First-principles data

1. strontium peroxide in Pnma: TPSSh calculated band gap 4.0 eV
2. ZrRuFeAl in F-43m: TM calculated band gap 0.0 eV
3. Bi₇Cu₄Ni₂Sn in Pm: TPSS calculated band gap 0.0 eV
4. OSn₂Ti₅Zr in Cm: DFT (PBEsol) calculated band gap 0.0 eV
5. CoPtW₂ in Pmmm: DFT (PBEsol) calculated band gap 0.0 eV
6. Ni₈W in I4/mmm, +1.2% [100] uniaxial strain: r2SCAN meta-GGA calculated band gap 0.0 eV
7. Al₂LiO₆Ta in R3̄: DFT-LDA calculated band gap 4.3 eV
8. Ga2Al6N6AsP in Cm: DFT (PBEsol) calculated band gap 0.0 eV
9. Al₃La₂Pt₄Si in P4̄m2: OFR2 calculated band gap 0.0 eV
10. Ba₆Ni₅O₁₅ in R32: HSE06 hybrid DFT calculated band gap 2.4 eV
11. Mo₂Nb₄Ta₃ in P3̄m1, at 2 GPa: HSE06 hybrid DFT calculated band gap 0.0 eV
12. magnesium metagermanate in R3, -1.2% biaxial strain parallel to (0001): HSE06 hybrid DFT calculated band gap 4.8 eV; vs experiment: unstrained MgGeO3 (Pbca): optical gap = 5.68 eV (polycrystal, 295 K, diffuse reflectance)
13. Sc₂Se₄SnTe in P1: DFT (PBEsol) calculated band gap 0.9 eV
14. CuIr₃Zn₄ in Cmcm: BEEF-vdW calculated band gap 0.0 eV
15. MgVO2 in C2/m: DFT (PBEsol) (remark: doubtful: the gap is so narrow that the bands may be crossed or inverted) calculated band gap 0.0 eV
16. Cs₂F₅In in P4/mmm, -1.5% biaxial strain parallel to (001): HSE06 hybrid DFT calculated band gap 7.0 eV
17. ScSe2 in C2/m: HSE06 hybrid DFT calculated band gap 0.9 eV
18. Co₂HfSn in P4/mmm: PBEsol+DMFT calculated band gap 0.0 eV
19. VMo3S7Se in Cm, -2% uniaxial strain along [001]: optB88-vdW calculated band gap 0.0 eV
20. ordered SnAs₀.₂₅P₀.₇₅ in Pm3̄m: HSE12s calculated band gap 0.0 eV
21. Zn7HgSe7Te in P3m1, -2% uniaxial strain along [0001]: HSE06 hybrid DFT calculated band gap 1.3 eV
22. CoIr₄Lu in Cmmm, at 10 GPa: DFT (PBEsol) calculated band gap 0.0 eV
23. Bi₂Ir in C2/m: r2SCAN meta-GGA calculated band gap 0.0 eV; vs experiment: Bi2Ir (monoclinic, P21/c): band gap = 0 eV (a metal, no gap)
24. CdNi₂Ta in P4/mmm: HSEsol calculated band gap 0.0 eV
25. F₆GeLiRb in P312: r²SCANh calculated band gap 8.3 eV
26. C₈H₅ClN₄ in P1̄: HSE06+D3(BJ) calculated band gap 3.9 eV
27. Bi₄Lu₂O₉ in C2/m: HSE12s calculated band gap 1.9 eV
28. Al₄As₄BSb in R3m, lattice fixed to that of Ga₄BAs₄Sb: HSE06 hybrid DFT calculated band gap 0.0 eV
29. IrLiSnZr in P4/nmm: HSE06 hybrid DFT calculated band gap 0.0 eV
30. C₈Pb₃Si₃ in R3m: DFT (PBEsol) calculated band gap 0.0 eV
31. ordered Mg₀.₅Hg₀.₅S in Pmc2₁: LDA (VWN) calculated band gap 1.0 eV
32. orthorhombic iron disulfide, +1.2% [010] uniaxial strain: HSE06 hybrid DFT calculated band gap 2.2 eV